Simulation summary

At the MACE-MPA-0 (machine-learned potential) level, γ-Bi2Pt shows a V/N of 27 Å^3/atom. Measurements on Bi2Pt (Pa-3) find a volume of 25.08 Å³/atom (diffraction).
According to PBE+D3(BJ), t-Se (at 3 GPa) has a calculated smallest direct gap of 0.188 eV. In the lab, Se (P3221) at ambient pressure shows a smallest direct gap of 1.95 eV (at an unstated temperature).
According to MACE-MPA-0 (machine-learned potential), cubic AlRh (space group Pm-3m) (on the lattice of NiAl) has a longitudinal sound speed in the polycrystalline material of 7.930 km s⁻¹, a transverse elastic wave velocity in the polycrystal of 4.317 km s⁻¹ and a θ_D from elastic constants of 626.2 K.
According to LDA (VWN), tetragonal O4ScTa (space group P-4m2) has a m_h* (harmonic average over directions) of 1.302 m0.
At the DFT (PBE) level, tetragonal AlSn2 (space group I4/mmm) (-4.5% uniaxial strain along [110]) shows a unit-cell edge length a of 3.408 angstrom, a c lattice constant of 12.69 angstrom, a mass per unit volume of 5.987 g/cm^3, a mean nearest-neighbour distance of 2.980 angstrom, a d_min(Sn–first shell) of 2.980 angstrom and a longest Sn bond length in the first coordination shell of 3.160 angstrom.
According to DFT (PBEsol), rhombohedral Li2O6TaV (space group R-3) has a formation energy per atom of -2.5 eV atom⁻¹.
According to HSEsol, trigonal AlAsInP (space group P3m1) has a calculated smallest direct gap of 1.403 eV.
At the DFT (PBEsol) level, monoclinic GeN4SiZn2 (space group P21) (+3% biaxial strain in the (001) plane) shows a unit-cell edge length a of 5.505 angstrom, a length of lattice vector b of 5.255 angstrom, a c lattice constant of 6.211 angstrom, a mass per unit volume of 5.314 g/cm^3, a mean nearest-neighbour distance of 1.860 angstrom and a d_min(Ge–first shell) of 1.858 angstrom.
According to PET-OMat-S (machine-learned potential), orthorhombic FeNi2Pt (space group Pmma) has a formation energy per atom of -0.2 eV atom⁻¹.
According to MACE-MPA-0 (machine-learned potential), tetragonal ordered Ge0.5Si0.5C (space group P-4m2) has a V/N of 11 Å^3/atom.
According to DFT-LDA, cubic IrSiV (space group F-43m) has a formation energy per atom of -0.6 eV atom⁻¹.
At the MACE-MPA-0 (machine-learned potential) level, Ba3HfTi2O9 (space group Cmmm) (-1% uniaxial strain along [100]) shows a strain energy of 1.120 meV per atom and a uniaxial stress (tension positive) of -2.639 GPa.
According to DFT (PBE), orthorhombic N2VW (space group Imm2) has a unit-cell edge length a of 2.829 angstrom, a length of lattice vector b of 5.523 angstrom, a c lattice constant of 4.880 angstrom, a mass per unit volume of 11.45 g/cm^3, a mean nearest-neighbour distance of 2.126 angstrom and a d_min(V–first shell) of 2.124 angstrom.
According to DFT (PBEsol), tetragonal ordered Zr0.5Ti0.5N (space group P4/mmm) (remark: doubtful: it includes the strain energy of another functional's geometry) has an energy difference ΔE with respect to the C2/m phase of 26.59 meV per atom.
According to DFT (PBE), tetragonal Be3CdO4 (space group I-42m) (on the lattice of Be3MgO4) has an electron effective mass of 0.40 m0.
According to r2SCAN meta-GGA, tetragonal CoNi2Ru3Si3 (space group I-4m2) has a density of electronic states g(E) within roughly 0.2 eV on either side of the Fermi level of 0.966 states/eV per atom, a DOS spin polarization near E_F of -28.16 % and a highest spin magnetic moment among all atomic sites of 1.396 μB.